DFT results

Crystal, Symmetry, Case, Method, Remark, Conduction band minimum below the vacuum level [eV], measured
Al4AsSb3(010) surface, Cm, 6.4 Å slab, TPSS, -, 5.0, -
Bi2Te2Se, R-3m, "sheet, 2 layers", PBE0@PBE, -, 4.3, -
AlN, -, "(0001) film, about 15 Å thick, with In for the outermost Al", GGA-PBEsol, -, 2.2, -
rock-salt muriate of potash(001) surface, Fm-3m, 9.4 Å slab, HSE, -, 1.0, KCl (Fm-3m): electron affinity 0.4 eV
zinc-blende GaSb, F-43m, "(110) surface, 13.2 Å film", TPSS, -, 4.0, "electron affinity 4.06 eV (single crystal, (110) face, photoelectric threshold minus gap)"
Cd2SSe(11-20) surface, P3m1, 4.2 Å slab, GGA-PBEsol, -, 3.8, -
CaZrNP(11-20) surface, R3m, 7.1 Å slab, GGA-PBE, -, 3.0, -
BiPO4 (bismuth orthophosphate), Cmcm, "(001) face, 14.4 Å slab", GGA-PBEsol, -, 3.5, -
PbSe (lead monoselenide), -, "thin (001)-oriented layer, approximately 9 Å thick, with Sn on the outermost Pb sites", GGA-PBEsol, -, 4.1, -
Al2AsBi(11-20) surface, P3m1, 6.4 Å slab, B3LYP, -, 3.9, -
KNa2AsO4(100) surface, I-42m, 14.3 Å slab, DFT-LDA, -, 3.1, -
LiGaSe2 (lithium gallium diselenide), R3m, "(11-20) face, 8.1 Å slab", optB88-vdW, -, 4.5, -
zinc-blende cadmium(II) telluride(110) surface, F-43m, 6.9 Å slab, HSE06@PBE, -, 3.4, "CdTe (cubic, F-43m): electron affinity 4.28 eV"
Sn2SeTe, C2/m, "isolated sheet, 1 layer thick", r²SCAN+rVV10, -, 3.4, -
BN (boron nitride), P-6m2, "isolated sheet, 1 layer thick", HSE06@PBE, -, 1.0, "BN (cubic, F-43m): electron affinity -0.3 eV"
As2Te3, C2/m, "sheet, 1 layer", DFT-LDA, -, 4.2, -
rock-salt lithium fluoride(110) surface, -, 7.2 Å slab, rSCAN, -, 0.7, "LiF (Fm-3m): electron affinity 1 eV (nanostructure, 15 nm nanocrystalline film on Si(001), not epitaxial, (e)"
GaAl2Sb3, Imm2, "(010) surface, 13.1 Å film", GGA-PBEsol, -, 4.2, -
W2MoS5Te, Cm, "isolated sheet, 1 layer thick", PBE+D3(BJ), doubtful, 4.1, -
zinc-blende gallium monophosphide(110) surface, F-43m, 3.9 Å slab, GGA-PBE, -, 3.7, "electron affinity 3.74 eV ((110) face, photoemission ionisation energy less the band gap)"
InGaSSe, R3m, "sheet, 3 layers", PBE+D3(BJ), doubtful, 4.8, -
InSb, -, "(110) film, about 12 Å thick", HSE06@PBE, -, 3.7, -
InGaSe2, R3m, "isolated sheet, 4 ML", HSE03, doubtful, 4.7, -
corundum-type dirhodium trioxide(0001) surface, -, 6.9 Å slab, DFT-LDA, -, 5.0, -
AlInGa4As6(010) surface, Cm, 6.1 Å slab, DFT-LDA, -, 5.1, -
KF (potassium fluoride), -, "thin (001)-oriented layer, approximately 14 Å thick, with Rb on the outermost K sites", GGA-PBE, -, 0.7, -
ScNbO4 (scandium orthoniobate), I41/a, "(001) face, 8.0 Å slab", r²SCAN, -, 4.3, -
MgZnTe2, R3m, "(11-20) surface, 6.6 Å film", GGA-PBEsol, -, 3.6, -
InGaAlAs3(100) surface, Imm2, 8.3 Å slab, GGA-PBE, -, 3.9, -
HfSnS4, Imma, "(110) surface, 5.1 Å film", vdW-DF, -, 4.7, -
Mg2SnSiN4(100) surface, I-4, 11.8 Å slab, PBE+D3, -, 4.8, -
BC2N(110) surface, P2221, 5.1 Å slab, GGA-PBE, -, 4.2, -